Benchmark for AuPClF3 (Pnma)

### Volume
| source | value | notes |
|---|---|---|
| r²SCAN+rVV10 | 17.93 Å³/atom | calculated |
| lab | 19.26 Å³/atom | diffraction |